DFT results

Within r²SCAN+rVV10, Cs2ZnSi2As4 (P42/mcm) is found to have a bulk modulus B_0 of 37 GPa.
cubic perovskite AgNiF₃ was studied in r2SCAN, where its calculated smallest valence-to-conduction band separation at the same k-point equals 1.51 eV.
When CaMgSi2O6 (C2/c) is measured, the bulk modulus is 116.4 GPa (ultrasonic interferometry). Within r2SCAN, diopside (CaMgSi₂O₆) is found to have a bulk modulus B_0 of 116 GPa.
orthorhombic Ba₂SrSnN (Cmcm) was studied in r²SCAN+rVV10, where its calculated band-gap energy equals 0.00 eV.